First-principles data

We ran r²SCAN+rVV10 on MnRuBr6 (space group C2/m) (-1.6% biaxial strain in the (010) plane) and found that its lattice parameter a is 6.330 angstrom, its cell parameter along the b axis is 11.34 angstrom, its c lattice constant is 6.306 angstrom, its crystallographic density Dx is 4.962 g/cc, its average nearest-neighbor distance ⟨dNN⟩ is 2.492 angstrom and its shortest Br–neighbor distance in the first coordination shell is 2.441 angstrom.

We ran r2SCAN on Hg2ZnSeTe2 (space group P3m1) and found that its lattice parameter a is 4.437 angstrom, its c lattice constant is 10.98 angstrom, its crystallographic density Dx is 7.102 g/cc and its average nearest-neighbor distance ⟨dNN⟩ is 2.696 angstrom.

We ran r2SCAN on orthorhombic lead orthosilicate (space group Pnma) (pressurized to 2.5 GPa) and found that its lattice parameter a is 7.298 angstrom, its cell parameter along the b axis is 5.504 angstrom, its c lattice constant is 10.20 angstrom, its crystallographic density Dx is 8.209 g/cc, its average nearest-neighbor distance ⟨dNN⟩ is 1.831 angstrom and its shortest O–neighbor distance in the first coordination shell is 1.624 angstrom. As measured, Pb2SiO4 (phase not stated) at ambient pressure has a density of 7.6 g/cm³.

We ran r²SCAN+rVV10 on CdSn2S3 (space group I4/mmm) (I4mm order) and found that its lattice parameter a is 4.051 angstrom, its c lattice constant is 16.98 angstrom, its crystallographic density Dx is 5.317 g/cc and its average nearest-neighbor distance ⟨dNN⟩ is 2.662 angstrom.

We ran r2SCAN on Zn3CdHgSeTe4 (space group Pm) and found that its lattice parameter a is 7.606 angstrom, its cell parameter along the b axis is 4.390 angstrom, its c lattice constant is 18.14 angstrom, its crystallographic density Dx is 6.085 g/cc, its average nearest-neighbor distance ⟨dNN⟩ is 2.641 angstrom and its β (conventional cell) is 98.16 degrees.

We ran r²SCAN+rVV10 on Sn4H8N2S2 (space group C2/c) (-2% biaxial strain in the (001) plane) and found that its lattice parameter a is 13.99 angstrom, its cell parameter along the b axis is 5.437 angstrom, its c lattice constant is 13.44 angstrom, its crystallographic density Dx is 3.777 g/cc, its average nearest-neighbor distance ⟨dNN⟩ is 1.769 angstrom and its shortest H–neighbor distance in the first coordination shell is 1.705 angstrom.

We ran HSE06+D3 on HP1-SiS2 (space group P21/c) (-3.6% uniaxial strain along [001]) and found that its lattice parameter a is 6.212 angstrom, its cell parameter along the b axis is 8.125 angstrom, its c lattice constant is 5.662 angstrom, its crystallographic density Dx is 2.164 g/cc, its average nearest-neighbor distance ⟨dNN⟩ is 2.120 angstrom and its shortest Si–neighbor distance in the first coordination shell is 2.117 angstrom. Experimentally, unstrained SiS2 (orthorhombic, Ibam) has a density of 2.02 g/cm³.

We ran r2SCAN on cubic Ca6Cd2N (space group Fm-3m) (ε_biax = -0.5% in the (111) plane) and found that its lattice parameter a is 10.07 angstrom, its crystallographic density Dx is 3.115 g/cc, its average nearest-neighbor distance ⟨dNN⟩ is 2.655 angstrom, its shortest Ca–neighbor distance in the first coordination shell is 2.397 angstrom, its longest Ca bond length in the first coordination shell is 2.397 angstrom and its out-of-plane strain normal to (111) is 0.232 %.

When rhombohedral CaBi2TiO6 (space group R3) (pressurized to 8 GPa) is calculated with HSE06, the lattice parameter a is 5.705 angstrom, the c lattice constant is 13.85 angstrom, the crystallographic density Dx is 7.682 g/cc and the average nearest-neighbor distance ⟨dNN⟩ is 2.041 angstrom.

We ran PBEsol on hexagonal Nb4Al3 (space group P6/mmm) and found that its lattice parameter a is 5.145 angstrom, its c lattice constant is 5.018 angstrom, its crystallographic density Dx is 6.532 g/cc and its average nearest-neighbor distance ⟨dNN⟩ is 2.613 angstrom.

We ran r2SCAN on isoferroplatinum (FePt3) (ε_[111] = +0.8%, uniaxial) (remark: not the ground state) and found that its lattice parameter a is 3.895 angstrom, its crystallographic density Dx is 18.02 g/cc, its average nearest-neighbor distance ⟨dNN⟩ is 2.745 angstrom, its shortest Pt–neighbor distance in the first coordination shell is 2.745 angstrom, its longest Pt bond length in the first coordination shell is 2.763 angstrom and its average strain perpendicular to the loading direction is -0.235 %. When unstrained FePt3 (Pm-3m) is measured, a = 3.866 Å (X-ray powder diffraction). When unstrained FePt3 (isoferroplatinum, Pm-3m) is measured, the density is 18.41 g/cm³ (calculated from X-ray cell).

When Al3InN4 (space group Pm-3m) is calculated with r2SCAN, the lattice parameter a is 4.249 angstrom, the crystallographic density Dx is 5.451 g/cc and the average nearest-neighbor distance ⟨dNN⟩ is 2.124 angstrom.

We ran r2SCAN on tetragonal Nb3W4Mo (space group I4/mmm) and found that its lattice parameter a is 4.536 angstrom, its c lattice constant is 25.74 angstrom, its crystallographic density Dx is 13.92 g/cc, its average nearest-neighbor distance ⟨dNN⟩ is 2.773 angstrom, its shortest Nb–neighbor distance in the first coordination shell is 2.762 angstrom and its longest Nb bond length in the first coordination shell is 2.800 angstrom.

When triclinic rubidium orthosilicate (space group P-1) (ε_[100] = -1%, uniaxial) is calculated with r2SCAN, the lattice parameter a is 6.666 angstrom, the cell parameter along the b axis is 6.831 angstrom, the c lattice constant is 9.328 angstrom, the crystallographic density Dx is 4.000 g/cc, the average nearest-neighbor distance ⟨dNN⟩ is 2.137 angstrom and the shortest Rb–neighbor distance in the first coordination shell is 2.689 angstrom.

When tetragonal Nd2FeCoO6 (space group P4/mmm) (pressurized to 10 GPa) is calculated with PBEsol, the lattice parameter a is 3.706 angstrom, the c lattice constant is 7.321 angstrom, the crystallographic density Dx is 8.244 g/cc, the average nearest-neighbor distance ⟨dNN⟩ is 1.985 angstrom, the shortest Fe–neighbor distance in the first coordination shell is 1.840 angstrom and the longest Fe bond length in the first coordination shell is 1.853 angstrom.

We ran r2SCAN on CoAgInBi (space group Pmn21) (-2.25% uniaxial strain along [100]) and found that its lattice parameter a is 3.243 angstrom, its cell parameter along the b axis is 7.196 angstrom, its c lattice constant is 7.002 angstrom, its crystallographic density Dx is 9.971 g/cc, its average nearest-neighbor distance ⟨dNN⟩ is 2.662 angstrom and its shortest In–neighbor distance in the first coordination shell is 2.628 angstrom.

We ran HSE06+D3 on triclinic C14H10N4O4 (space group P-1) and found that its lattice parameter a is 3.743 angstrom, its cell parameter along the b axis is 7.558 angstrom, its c lattice constant is 12.28 angstrom, its crystallographic density Dx is 1.471 g/cc, its average nearest-neighbor distance ⟨dNN⟩ is 1.137 angstrom and its shortest H–neighbor distance in the first coordination shell is 1.045 angstrom. As measured, it has a = 3.684, b = 7.582, c = 12.451 Å (single crystal, 298 K, single-crystal X-ray diffraction, on the paper's own axes).

We ran PBEsol on cubic strontium titanate (space group Pm-3m) and found that its lattice parameter a is 3.891 angstrom, its crystallographic density Dx is 5.172 g/cc, its average nearest-neighbor distance ⟨dNN⟩ is 2.107 angstrom, its shortest Ti–neighbor distance in the first coordination shell is 1.946 angstrom and its longest Ti bond length in the first coordination shell is 1.946 angstrom. In the lab, it shows a = 3.905 Å (cubic perovskite, single crystal, XRD) and a density of 5.13 g/cm³ (isometric, single crystal).

When monoclinic Pb3SnTe3S (space group Cm) is calculated with r2SCAN, the lattice parameter a is 29.50 angstrom, the cell parameter along the b axis is 4.495 angstrom, the c lattice constant is 7.912 angstrom, the crystallographic density Dx is 7.338 g/cc, the average nearest-neighbor distance ⟨dNN⟩ is 3.002 angstrom and the β (conventional cell) is 94.77 degrees.

We ran r2SCAN on monoclinic Mg2Ge2P3As (space group C2) (67% unlike-species pairs, P1 ordering) and found that its lattice parameter a is 12.20 angstrom, its cell parameter along the b axis is 5.834 angstrom, its c lattice constant is 5.794 angstrom, its crystallographic density Dx is 3.312 g/cc and its average nearest-neighbor distance ⟨dNN⟩ is 2.396 angstrom.

We ran r2SCAN on rhombohedral Na4ZnP2 (space group R-3m) and found that its lattice parameter a is 4.957 angstrom, its c lattice constant is 24.40 angstrom, its crystallographic density Dx is 2.104 g/cc and its average nearest-neighbor distance ⟨dNN⟩ is 2.600 angstrom.

We ran r2SCAN on monoclinic Hf2CoNiSi2Ge2 (space group Pm) (50% unlike-species pairs, Pm ordering) and found that its lattice parameter a is 5.266 angstrom, its cell parameter along the b axis is 3.861 angstrom, its c lattice constant is 6.251 angstrom, its crystallographic density Dx is 9.691 g/cc and its average nearest-neighbor distance ⟨dNN⟩ is 2.455 angstrom.

We ran r2SCAN on orthorhombic BaCuZn2 (space group Cmcm) (ε_[100] = +0.75%, uniaxial) and found that its lattice parameter a is 4.151 angstrom, its cell parameter along the b axis is 11.73 angstrom, its c lattice constant is 7.481 angstrom, its crystallographic density Dx is 6.047 g/cc, its average nearest-neighbor distance ⟨dNN⟩ is 2.672 angstrom and its shortest Zn–neighbor distance in the first coordination shell is 2.512 angstrom.

We ran PBEsol on monoclinic Sc6Te2S (space group C2/m) and found that its lattice parameter a is 11.29 angstrom, its cell parameter along the b axis is 3.765 angstrom, its c lattice constant is 9.037 angstrom, its crystallographic density Dx is 4.819 g/cc, its average nearest-neighbor distance ⟨dNN⟩ is 2.688 angstrom and its β (conventional cell) is 92.14 degrees.

When tetragonal Hf4ZrBN4 (space group I4/m) is calculated with r2SCAN, the lattice parameter a is 7.272 angstrom, the c lattice constant is 4.564 angstrom, the crystallographic density Dx is 12.00 g/cc and the average nearest-neighbor distance ⟨dNN⟩ is 2.248 angstrom.

We ran r2SCAN on orthorhombic Sn3Si3C4Ge2 (space group Pmm2) and found that its lattice parameter a is 3.190 angstrom, its cell parameter along the b axis is 3.272 angstrom, its c lattice constant is 18.84 angstrom, its crystallographic density Dx is 5.350 g/cc and its average nearest-neighbor distance ⟨dNN⟩ is 2.146 angstrom.

When monoclinic Mo2WRu4Co (space group C2/m) (pressurized to 5 GPa) is calculated with r2SCAN, the lattice parameter a is 7.517 angstrom, the cell parameter along the b axis is 7.674 angstrom, the c lattice constant is 5.347 angstrom, the crystallographic density Dx is 12.66 g/cc, the average nearest-neighbor distance ⟨dNN⟩ is 2.673 angstrom and the shortest Ru–neighbor distance in the first coordination shell is 2.673 angstrom.

We ran r2SCAN on monoclinic Mo5Ru3Ni2 (space group Cm) (pressurized to 7.5 GPa) and found that its lattice parameter a is 9.916 angstrom, its cell parameter along the b axis is 2.680 angstrom, its c lattice constant is 10.28 angstrom, its crystallographic density Dx is 10.97 g/cc, its average nearest-neighbor distance ⟨dNN⟩ is 2.566 angstrom and its shortest Ni–neighbor distance in the first coordination shell is 2.497 angstrom.

When monoclinic silica (space group P21/c) (ε_biax = -2% in the (001) plane) is calculated with PBEsol, the lattice parameter a is 13.69 angstrom, the cell parameter along the b axis is 4.931 angstrom, the crystallographic density Dx is 2.100 g/cc, the average nearest-neighbor distance ⟨dNN⟩ is 1.614 angstrom, the shortest Si–neighbor distance in the first coordination shell is 1.605 angstrom and the longest Si bond length in the first coordination shell is 1.626 angstrom. In experiments on unstrained SiO2 (hexagonal), the density is 2650 kg/m³ (298 K).

When TiTe3 (space group P21/m) is calculated with rev-vdW-DF2, the lattice parameter a is 5.926 angstrom, the cell parameter along the b axis is 3.720 angstrom, the c lattice constant is 9.868 angstrom, the crystallographic density Dx is 6.644 g/cc, the average nearest-neighbor distance ⟨dNN⟩ is 2.829 angstrom and the β (conventional cell) is 98.19 degrees.

We ran rev-vdW-DF2 on monoclinic CrMnSe4 (space group C2/m) and found that its lattice parameter a is 12.78 angstrom, its cell parameter along the b axis is 3.505 angstrom, its c lattice constant is 6.081 angstrom, its crystallographic density Dx is 5.862 g/cc, its average nearest-neighbor distance ⟨dNN⟩ is 2.470 angstrom and its β (conventional cell) is 118.4 degrees.

We ran HSE06 on rhombohedral Na3InCl6 (space group R3) and found that its lattice parameter a is 6.917 angstrom, its c lattice constant is 18.48 angstrom, its crystallographic density Dx is 2.580 g/cc, its average nearest-neighbor distance ⟨dNN⟩ is 2.606 angstrom, its shortest In–neighbor distance in the first coordination shell is 2.523 angstrom and its longest In bond length in the first coordination shell is 2.551 angstrom.